{"compound": "ZrNbMn2Ge2", "space_group": "No. 99", "system": "on the lattice of ZrNbV2Ge2", "method": "r2SCAN", "electronic density of states near the Fermi level (within about 0.2 eV) [states/eV per atom]": 0.583, "degree of spin polarisation around E_F [%]": -22.65, "maximum spin magnetic moment on a single atom [μ_B]": 2.798}
{"compound": "Co6PdGe4", "space_group": "No. 156", "method": "PBEsol", "elastic stiffness coefficient c13 [GPa]": 129.9, "elastic stiffness coefficient c33 [GPa]": 196.1, "elastic stiffness coefficient c44 [GPa]": 42.23, "maximum spin magnetic moment on a single atom [μ_B]": 1.317, "ν_VRH": 0.380, "longitudinal sound velocity v_l (polycrystalline) [km/s]": 5.136}
{"compound": "RuBiO3", "space_group": "No. 221", "system": "on the lattice of CrBiO3", "method": "r2SCAN", "mean NN distance [angstrom]": 2.086, "average distance from the Ru site to its 6 nearest neighbors [angstrom]": 1.926}
{"compound": "CoPt2Pd", "space_group": "No. 123", "method": "PBEsol", "density ρ [g/cm^3]": 16.66, "mean NN distance [angstrom]": 2.622, "cell length a [angstrom]": 2.705, "unit-cell edge length c [angstrom]": 7.567, "average distance from the Pd site to its 12 nearest neighbors [angstrom]": 2.762}
{"compound": "Mg2MnCl6", "space_group": "No. 12", "system": "spins alternating (110) planes", "method": "rev-vdW-DF2", "magnetic moment [μB/atom]": 0.00}
{"compound": "LaCN2Cl", "space_group": "No. 11", "system": "-1.2% biaxial strain in the (001) plane", "method": "HSE06@PBE", "computed E_g (direct) [eV]": 5.627}
{"compound": "A15 Zr3Au", "observed": "volume = 20.64 Å³/atom (diffraction)", "method": "LAK", "volume per atom [Å³ per atom]": 21.9}
{"compound": "CsRbNaYCl6", "space_group": "No. 216", "system": "-2.4% biaxial strain in the (001) plane, other dimensions held", "method": "PBEsol", "softest optical mode frequency at q = 0 (negative if unstable) [1/cm]": -50.35, "one-third of the trace of the high-frequency dielectric tensor": 2.873, "mean long-wavelength refractive index": 1.695, "birefringence n_∥ − n_⊥ relative to the optic axis": -0.001}
{"compound": "BaMoAsO6", "space_group": "No. 163", "method": "HSE06", "maximum spin magnetic moment on a single atom [μ_B]": 0.829}
{"compound": "Os2Au5Si", "space_group": "No. 55", "method": "PET-OMat-S (machine-learned potential)", "remark": "without LO-TO splitting", "highest Γ-point phonon frequency [1/cm]": 341}
{"compound": "Li2ZnSnS4", "space_group": "No. 7", "method": "r2SCAN+rVV10", "electron band mass [m₀]": 0.42}
{"compound": "C22H32S4", "space_group": "No. 2", "observed": "a = 6.387, b = 14.408, c = 6.32 Å (single crystal, 293.2 K, single-crystal X-ray diffraction, on the paper's own axes)", "method": "r2SCAN+D3(BJ)", "cell length a [angstrom]": 6.152, "b [angstrom]": 6.278, "unit-cell edge length c [angstrom]": 14.11, "density ρ [g/cm^3]": 1.383, "mean NN distance [angstrom]": 1.178}
{"compound": "Li2InNiF8", "space_group": "Cmmm", "system": "at 9 GPa", "method": "HSE06", "cell length a [angstrom]": 6.291, "b [angstrom]": 6.263, "unit-cell edge length c [angstrom]": 6.168, "density ρ [g/cm^3]": 4.638, "mean NN distance [angstrom]": 1.864, "shortest bond length from Ni to its first coordination sphere [angstrom]": 1.760}
{"compound": "Na2H4InO4I", "space_group": "P4/nmm", "method": "SevenNet-l3i5+D3(BJ) (machine-learned potential)", "enthalpy of formation [eV atom⁻¹]": -1.34}
{"compound": "MnIrCoSn", "space_group": "No. 216", "method": "CHGNet 0.3.0 (machine-learned potential)", "volume per atom [Å³ per atom]": 14.7}
{"compound": "Pb2HfSnO6", "space_group": "No. 123", "method": "evGW@r2SCAN", "energy at which optical absorption first reaches 10 per micrometre [eV]": 4.204, "R at 589 nm [%]": 17.47, "refractive index n (λ = 589 nm)": 2.437, "extinction coefficient k at 589 nm": 0.000, "refractive index n (λ = 193 nm)": 2.672, "extinction coefficient k at 193 nm": 1.394}
{"compound": "Sc2O2Se", "space_group": "P-3m1", "system": "on the lattice of Tm2O2Se", "method": "HSE06", "computed band-gap energy [eV]": 1.82}
{"compound": "GaFe", "space_group": "No. 221", "method": "PBEsol", "electronic density of states near the Fermi level (within about 0.4 eV) [states/eV per atom]": 1.110, "degree of spin polarisation around E_F [%]": -57.50, "Hill shear modulus [GPa]": 90.97, "polycrystalline Young's modulus (Hill) [GPa]": 237.1, "highest Γ-point phonon frequency of the simulation cell [1/cm]": 265.7, "maximum spin magnetic moment on a single atom [μ_B]": 0.688}
{"compound": "VZnCd2Pb3", "space_group": "No. 12", "method": "HSE12", "remark": "not the ground state", "electronic density of states near the Fermi level (within about 0.2 eV) [states/eV per atom]": 0.358, "degree of spin polarisation around E_F [%]": -8.19, "maximum spin magnetic moment on a single atom [μ_B]": 2.986}
{"compound": "titanite-type CaSi2O5", "method": "GLLB-SC", "electron band mass [m₀]": 0.48}
{"compound": "Ba2PtO2F2", "space_group": "No. 139", "system": "-2.4% biaxial strain in the (110) plane", "method": "LDA", "electronic density of states near the Fermi level (within about 0.2 eV) [states/eV per atom]": 0.461}
{"compound": "RuFeCoGa", "space_group": "No. 129", "method": "PBEsol", "magnetic moment [μB/atom]": 1.03}
{"compound": "YRh2GaPb", "space_group": "No. 129", "method": "PBEsol", "softest optical mode frequency at q = 0 (negative if unstable) [1/cm]": 38.89}
{"compound": "LaIn2BiSe4", "space_group": "No. 10", "system": "-1.2% biaxial strain in the (010) plane", "method": "PBEsol", "E(ε) − E(0) [meV atom⁻¹]": 1.589, "average in-plane stress (tensile positive) [GPa]": -0.774}